Calculated properties

DFT (PBE) run on N8SiZr5 (space group I-4, no. 82) finished: mean atomic volume = 13.6 Å3/atom
DFT (PBEsol) run on NbO4Zr (space group P-4m2, no. 115), +0.75% biaxial strain in the (001) plane finished: mean atomic volume = 10.8 Å3/atom
DFT (PBEsol) run on Al2As3B (space group P3m1, no. 156) finished: mean atomic volume = 19.8 Å3/atom
DFT (PBEsol) run on HfMo2N3 (space group P-3m1, no. 164) finished: mean atomic volume = 10.3 Å3/atom
DFT (PBEsol) run on Ta5Pt3Si8 (space group Pm), +1.5% biaxial strain in the (001) plane finished: mean atomic volume = 15.1 Å3/atom
DFT (PBEsol) run on Mg3O8Sn2Zn (space group R-3m, no. 166) finished: mean atomic volume = 11.3 Å3/atom
DFT-LDA run on Cd2STe (space group R3m, no. 160) finished: mean atomic volume = 28.8 Å3/atom
DFT (PBE) run on I6Li2Pd (space group I4/mmm, no. 139), at 1.5 GPa finished: mean atomic volume = 33.7 Å3/atom
DFT (PBEsol) run on Co3Ir (space group Cmmm, no. 65), -3% biaxial strain in the (001) plane finished: mean atomic volume = 11.0 Å3/atom
DFT (PBE) run on Ni2In-type CoGeMn, +0.8% biaxial strain in the (0001) plane finished: mean atomic volume = 12.5 Å3/atom
GFN1-xTB (tight binding) run on C3Si5 (space group R3m, no. 160), at 2 GPa (remark: doubtful: it relaxed to a cell whose proportions differ from the given one's by over 8%) finished: mean atomic volume = 13.1 Å3/atom
DFT (PBEsol) run on stannite Cu2HgSe4Sn, +4.5% uniaxial strain along [001] finished: mean atomic volume = 24.4 Å3/atom; vs measured: unstrained Cu2HgSe4Sn (I-42m): volume 24.25 Å³/atom (diffraction)
PET-OMAD-S+D3(BJ) (machine-learned potential) run on N8Si3Zr3 (space group C2, no. 5), at 12 GPa finished: mean atomic volume = 10.7 Å3/atom
DFT-LDA run on berthierite (FeS4Sb2), at 8 GPa finished: mean atomic volume = 17.1 Å3/atom; vs measured: FeS4Sb2 (Pnma) at ambient pressure: volume 21.77 Å³/atom (diffraction)
PET-OMat-S (machine-learned potential) run on C15b Laves phase Cu4MgSn finished: mean atomic volume = 14.7 Å3/atom
DFT (PBEsol) run on MnCrF4 (space group Cmmm) finished: mean atomic volume = 12.5 Å3/atom
DFT (PBEsol) run on Cd4SSe2Te (space group C2/m) finished: mean atomic volume = 22.7 Å3/atom
PET-OMat-S (machine-learned potential) run on CdHgSSe (space group R3m, no. 160) finished: mean atomic volume = 28.4 Å3/atom
r2SCAN+D3(BJ) run on Hg3SO6 (space group P3121), +2.4% biaxial strain in the (0001) plane finished: mean atomic volume = 14.8 Å3/atom; vs measured: unstrained Hg3SO6 (P31): volume 14.37 Å³/atom (diffraction)
r2SCAN+rVV10 run on Mg2SSe (space group P-4m2, no. 115), +2% biaxial strain in the (001) plane finished: mean atomic volume = 24.3 Å3/atom
DFT (PBE) run on MgO4Zn3 (space group Pmm2, no. 25), -1.5% biaxial strain in the (001) plane finished: mean atomic volume = 12.2 Å3/atom
PET-OMat-S (machine-learned potential) run on NbO8TaW2 (space group Cmm2, no. 35), +1% biaxial strain in the (010) plane (remark: doubtful: it relaxed to a cell whose proportions differ from the given one's by over 8%) finished: mean atomic volume = 12.8 Å3/atom
DFT (PBE) run on body-centered cubic Nb finished: mean atomic volume = 18.1 Å3/atom; vs measured: volume 17.98 Å³/atom (diffraction)
PET-OMat-S (machine-learned potential) run on Hf2GeSiTe2 (space group P-4m2) (remark: doubtful: it relaxed to a cell whose proportions differ from the given one's by over 8%) finished: mean atomic volume = 24.2 Å3/atom